NaCl-type TmAs by r²SCAN => volume per atom 23 Å3/atom; vs observed: volume = 23.28 Å³/atom (diffraction)
erbium bismuth tungsten oxide ErBiW2O9 (Pnma) by vdW-DF-cx => E_f -2.4 eV atom⁻¹
rock-salt EuSe (Fm-3m) by AM05 => unit-cell parameter a 5.986 Å; vs observed: a = 6.191 Å (298 K)
half-Heusler TiNiSn by PBEsol, Reuss's bound at 300 K, on the crystal relaxed again in that => bulk elastic modulus 134 GPa; vs observed: bulk modulus = 124.9 GPa
Be3Al2Si6O18 beryl by r2SCAN+rVV10 => elastic stiffness c33 290 GPa, elastic stiffness c44 65.2 GPa, elastic stiffness c66 89.8 GPa; vs observed: C33 = 277.6 GPa (beryl, single crystal, 298 K), C44 = 66.1 GPa (hexagonal, single crystal, 298 K), C66 = 97.25 GPa (beryl)
ErFeO3 (Pnma) by r2SCAN+U (remark: 4f moments left out) => spin magnetic moment of Fe 3.93 Bohr magnetons; vs observed: ordered moment = 4.6 μB (for Fe, 43 K)
YAB (YAl3(BO3)4) (R32) by PBE+D3 => bulk elastic modulus 194 GPa
BaPd(IO3)4 (P1), using the r²SCAN-relaxed structure by an optimally tuned hybrid with spin-orbit coupling => computed E_gap 4.7 eV; vs observed: band gap = 1.97 eV (UV-vis diffuse reflectance)